Task: estimate the r2SCAN result for polar Dion–Jacobson phase CsNdNb2O7.
Answer: volume 15.3 Å³ per atom
When CsNdNb2O7 (Pmc21) is measured, the volume is 15.13 Å³/atom (diffraction).

Q: What does r²SCAN+rVV10 give for YSI (Pmmn)?
A: The conduction-band mass along the layers is 1.1 m_0, the conduction-band density-of-states effective mass is 2.5 m_0, the effective density of states in the conduction band at 300 K is 9.7e+19 cm^-3, the spacing of the two lowest CBs is 0.08 eV, the effective hole mass is 1.0 m_0 and the intralayer hole effective mass is 1.2 m_0.

Q: What does HSE06 give for magnesium cobaltite (MgCo2O4) (Fd-3m)?
A: The calculated band gap is 4.15 eV.

Task: estimate the r²SCAN + spin-orbit coupling result for SiPN3 (P21).
Answer: energy separation of the spin-split valence bands 0.00 meV and conduction-band spin splitting Δc 4 meV

Task: estimate the r2SCAN result for silver chromium diselenide (AgCrSe2) (P-3m1).
Answer: Curie point temperature 167 K, MFA critical temperature Tc 282 K, paramagnetic Curie temperature θp 282 K, spin wave (SW) bandwidth WSW 74 meV, spin-wave stiffness 82 meV Å² and micromagnetic exchange stiffness 1.2 pJ/m
In the lab, AgCrSe2 (R3m) shows a Curie-Weiss temperature of 75 K (from the magnetic susceptibility, on a single crystal).

Task: estimate the r2SCAN result for BaSrCa2Ni (P4/mmm).
Answer: magnitude of e²qQ/h at the Sr site 8.98 MHz, frequency of the uppermost Sr NQR line 1.50 MHz, calcium electric field gradient (Vzz) -3.31 ×10²¹ V/m², EFG asymmetry (Ca) 0.04, magnitude of e²qQ/h at the Ca site 3.27 MHz and frequency of the uppermost Ca NQR line 0.700 MHz

Task: estimate the r²SCAN+rVV10 result for AgCuPSe4 (I-4).
Answer: reflectivity for light of wavelength 450 nm 21 %, reflectivity for light of wavelength 550 nm 27 %, reflectivity for light of wavelength 633 nm 20 % and reflectivity for light of wavelength 650 nm 20 %

Q: What does r2SCAN give for FeRhPt2 (P4/mmm)?
A: The partial DOS of Fe 3d states at EF per eV and Fe atom is 0.56, the partial DOS of Rh 4d states at EF per eV and Rh atom is 1.04 and the partial DOS of Pt 5d states at EF per eV and Pt atom is 0.38.

Task: estimate the r2SCAN result for CdUO2(TeO3)2 (C2/m).
Answer: r2SCAN gap without SOC 2.25 eV

Q: What does r²SCAN+U+rVV10 give for Tl3Mn2Cl2F5 (I4/mmm)?
A: The nearest-neighbour Mn–F distance is 2.08 Å, the nearest-neighbour Mn–Cl distance is 2.56 Å and the nearest-neighbour Tl–F distance is 2.96 Å.

Q: What does r2SCAN give for Cu2MnGaS4 (I-42m)?
A: The nearest-neighbour Cu–S distance is 2.28 Å, the nearest-neighbour Ga–S distance is 2.29 Å and the nearest-neighbour Mn–S distance is 2.36 Å.

Q: What does r²SCAN + spin-orbit coupling give for Sr2CaAs2 (P-3m1)?
A: The energy separation of the spin-split valence bands is 0.00 meV, the spin-splitting parameter α of the valence band is 0.00 eV Å, the conduction-band spin splitting Δc is 0.00 meV and the linear spin-splitting coefficient of the conduction band is 0.00 eV Å.